NaTlO in P63mc, biaxially strained by +1% in the (0001) plane / PBEsol+D3(BJ) / calculated Eg^dir: 1.515 eV
In4Al2N3As3 in Pmm2, biaxially strained by -1% in the (001) plane / DFT-PBEsol / a: 3.589 Å / b: 3.876 Å / unit-cell edge length c: 16.40 Å / calculated density: 5.676 g/cm3 / average nearest-neighbor distance: 2.224 Å / minimum first-shell coordination distance d_min of As: 2.418 Å
PbGe3Te4 in Pm / DFT-PBEsol / calculated band gap Eg: 0.15 eV
ScGaAl2N4 in P3m1, -0.5% biaxial strain in the (0001) plane / PET-OMat-S (machine-learned potential) / E_strain: 0.636 meV per atom / direction-averaged in-plane stress σip (positive for tension): -1.722 GPa
rock-salt hafnium nitride / DFT-PBE / bulk modulus: 270 GPa [experimental value: bulk modulus 260 GPa]
Hf3CN2 in C2/m, C2/m order with 44% unlike pairs / DFT-PBE / atomic volume: 12.0 Å³ per atom
HfPtS4 in P2/m / SevenNet-0+D3(BJ) (machine-learned potential) / G_VRH: 16.00 GPa / aggregate Young's modulus Y (VRH): 43.68 GPa / polycrystalline Poisson's ratio ν (Hill average): 0.365
MgCdAl4O8 in F-43m / DFT-PBE (remark: doubtful) / directionally averaged hole effective mass (harmonic mean): 1.067 mₑ
TaAs in Fm-3m / DFT (r2SCAN) / formation enthalpy: -0.03 eV/atom
SnGe5N8 in F-43m, uniaxial strain ∥ [001]: +0.8% / DFT-PBE / calculated density: 6.483 g/cm3 / average nearest-neighbor distance: 1.986 Å / minimum first-shell coordination distance d_min of Sn: 2.040 Å / maximum distance from Sn to its first-shell neighbors: 2.040 Å / average lateral strain: -0.259 %
NbTaCSi in R3m / DFT (LDA) / near-Fermi-level density of states (DOS, window half-width ≈ 0.2 eV): 0.655 states/eV per atom / avg. Fermi velocity vF: 5.074 10⁵ m/s
MgTe in F-43m / MACE-MPA-0 (machine-learned potential) / atomic volume: 34.1 Å³ per atom [experimental value: MgTe (P63mc): volume 33.00 Å³/atom (diffraction)]